With GW (G0W0 from HSE06), we obtain for tetragonal B₂CTe [No. 122] a calculated band gap of 1.1 eV.

Calculations on cubic VRu₂Hg [No. 225] (pressurized to 10 GPa) with hybrid DFT (HSE06) yield a calculated band gap of 0.0 eV.

Calculations on tetragonal MnFe₂In₃ [No. 123] with DFT (LDA) yield a calculated band gap of 0.0 eV.

Calculations on tetragonal BaNi₂Si₂O₇ [No. 139] with PBEsol+DMFT (remark: not the ground state) yield a calculated band gap of 3.4 eV.

Calculations on orthorhombic KNaMgZnP₂ [No. 25] with hybrid DFT (HSE06) yield a calculated band gap of 1.7 eV.

Calculations on monoclinic Mg₂CdHgSe₄ [No. 6] (+1.5% biaxial (100) strain at constant perpendicular cell length) with hybrid DFT (HSE06) yield a calculated band gap of 1.7 eV.

With DFT (PBEsol), we obtain for orthorhombic ScNi₅ [No. 65] a calculated band gap of 0.0 eV.

With hybrid DFT (HSE06), we obtain for rhombohedral BaTiO₃ [No. 160] (pressurized to 5 GPa) a calculated band gap of 3.5 eV. In experiments on BaTiO3 (P4mm), the band gap is 3.2 eV (undoped).

Calculations on orthorhombic Ga₂Al₂N₃P [No. 35] with hybrid DFT (HSE06) yield a calculated band gap of 0.9 eV.

With PBE0, we obtain for ScAlN2 [R3m] (at 6 GPa) a calculated band gap of 4.9 eV.

Calculations on BiAlTe3 [P21/m] (on the lattice of BiSbTe3) with hybrid DFT (HSE06) yield a calculated band gap of 0.9 eV.

Calculations on tetragonal Mg₃BN₃ [No. 123] (+3% biaxial (001) strain at constant perpendicular cell length) with r2SCAN0 yield a calculated band gap of 2.1 eV.

Calculations on tetragonal ordered K₂Se₀.₅Te₀.₅ [No. 123] with hybrid DFT (HSE06) yield a calculated band gap of 2.8 eV.

Calculations on orthorhombic GaAl₂P₂Sb [No. 44] (fixed GaAl₂P₂As cell) with HSEsol yield a calculated band gap of 1.3 eV.

With PBEsol+D3, we obtain for orthorhombic SrSnO₃ [No. 63] (uniaxial strain ε = -1.6% along [100]) a calculated band gap of 2.2 eV. When SrSnO3 (Pnma) is measured, the optical gap is 3.88 eV (298 K, direct allowed, undoped sample, UV-visible absorption).

With HSEsol, we obtain for Bi3AsS2Se4 [Cm] a calculated band gap of 0.8 eV.

Calculations on orthorhombic MgOsO₄ [No. 30] with DFT (r2SCAN) yield a calculated band gap of 0.0 eV.

With HISS, we obtain for C15 MgZn2 [Fd-3m] a calculated band gap of 0.0 eV. In experiments on MgZn2 (phase not stated), the band gap is 0 eV (metallic, no gap).

Calculations on orthorhombic Ba₃Ti₂O₇ [No. 42] with hybrid DFT (HSE06) yield a calculated band gap of 3.7 eV.

Calculations on rhombohedral In₂Ga₃As₃P₂ [No. 160] with r2SCANh yield a calculated band gap of 0.9 eV.

Calculations on Sr4SSe3 [P4/mmm] with hybrid DFT (HSE06) yield a calculated band gap of 3.1 eV.

With DFT (r2SCAN), we obtain for orthorhombic CuSn₄ [No. 68] ([010] axis strained by +2%, remaining dimensions unchanged) a calculated band gap of 0.0 eV.

With DFT (r2SCAN), we obtain for tetragonal MgY₂Au [No. 123] a calculated band gap of 0.0 eV.

With hybrid DFT (HSE06), we obtain for α-GeTe (uniaxial strain ε = +1% along [112̄0]) a calculated band gap of 0.7 eV. In the lab, unstrained GeTe (R3m) shows an optical gap of 0.5 eV.

With hybrid DFT (HSE06), we obtain for orthorhombic GaAlIn₂SbAs₃ [No. 25] a calculated band gap of 0.8 eV.

With hybrid DFT (HSE06), we obtain for tetragonal ScPd₄InGa₂ [No. 123] a calculated band gap of 0.0 eV.

With LC-ωPBE, we obtain for KScGeBr3Cl3 [P1] a calculated band gap of 9.1 eV.

With DFT (LDA), we obtain for CuPt-ordered Ga₀.₅Al₀.₅As (pressurized to 1 GPa) a calculated band gap of 0.9 eV.

Calculations on tetragonal LaNbO₄ [No. 141] with PBEsol0 yield a calculated band gap of 6.4 eV. In the lab, LaNbO4 (monoclinic fergusonite, C2/c) shows a band gap of 4.35 eV (powder, UV-vis diffuse reflectance).

Calculations on hexagonal Cs₂CdZnP₂ [No. 187] with hybrid DFT (HSE06) yield a calculated band gap of 0.9 eV.

With WC, we obtain for Ni2B [C2/m] a calculated band gap of 0.0 eV. Measurements on Ni2B (I4/mcm) find a band gap of 0 eV (metallic, no gap).

Calculations on orthorhombic BaZnO₂ [No. 63] (+2% biaxial (010) strain at constant perpendicular cell length) with PBEsol+D3(BJ) yield a calculated band gap of 2.2 eV.